Within DD-RSH-CAM, In2Ga3P5 (Imm2) is found to have a calculated Eg (direct) of 1.944 eV. Experiment gives Ga0.6In0.4P (alloy, F-43m) an optical gap of 1.85 eV (continuous film 3-3.5 nm thick on GaP(111), made by In ion implantation and annealing, optical absorption edge extrapolation). Within PET-OMat-S (machine-learned potential), Rb₂BaPb₂Te₄ (C2/m, #12) is found to have a shear modulus (VRH average) of 6.89 GPa, a modulus of elasticity (Hill average) of 17.66 GPa, a νH of 0.280, a polycrystalline longitudinal sound velocity of 2.087 km s⁻¹, a polycrystalline shear wave velocity of 1.153 km s⁻¹ and a Debye temperature from elastic constants of 108.5 K. Li₂PbI₄ (Imma, #74) was studied in r2SCAN, where its bulk modulus equals 20 GPa. ordered SnS₀.₇₅Te₀.₂₅ (Cmmm, #65) (lattice fixed to that of Pb₄S₃Te) was studied in PBEsol, where its calculated band gap equals 0.00 eV. Sr2HfBiO6 (P-1) was studied in r2SCAN, where its atomic volume equals 14.6 Å³ per atom. Y2ScAlN4 (C2/m) was studied in PET-OMat-S+D3(BJ) (machine-learned potential), where its atomic volume equals 12.1 Å³ per atom. Within MS0, orthorhombic antiperovskite Sr₃SiO (sheared by +2.25% between the [010] and [001] axes) is found to have a calculated band gap of 0.76 eV. In the lab, Sr3SiO (Pnma) shows an optical gap of 0.84 eV (from a Tauc plot for a direct gap, at room temperature, by diffuse reflectance, on a pressed powder). Within HSE06, Ba₂WTiO₆ (Fm3̄m, #225) is found to have a lowest zone-center optical phonon frequency (negative if imaginary) of 127.7 1/cm. Within PBEsol, Mg₄Nb₂O₉ (P3, #143) is found to have an atomic volume of 10.9 Å³ per atom. Experiment gives Mg4Nb2O9 (P-3c1) a volume of 10.79 Å³/atom (diffraction). Within TASK, La₃Y₃Pd₈ (R3, #146) is found to have a DOS near EF (about ±0.4 eV) of 0.478 states/eV per atom. Eu₂Au₄AgSn₃ (P4̄m2, #115) was studied in PBEsol+SOC, where its magnetic moment per atom equals 1.37 μB per atom. Sc2CI2 (R-3m) (started as R-3m) was studied in rev-vdW-DF2, where its E − E(P3̄m1) equals 0.65 meV atom⁻¹. Within PBEsol+SOC, TaWCo₆ (I4mm, #107) is found to have a DOS near EF (about ±0.2 eV) of 1.115 states/eV per atom. Within PET-OMAD-S (machine-learned potential), B₃N₂As (P3m1, #156) is found to have an atomic volume of 8.2 Å³ per atom. Within SevenNet-l3i5+D3(BJ) (machine-learned potential), ordered Cd₀.₆Hg₀.₄Se₀.₈Te₀.₂ (Imm2, #44) (remark: without LO-TO splitting) is found to have a top zone-centre optical mode of 191 1/cm. HfNbSnS₆ (P3̄1m, #162) was studied in rev-vdW-DF2, where its atomic volume equals 21.4 Å³ per atom.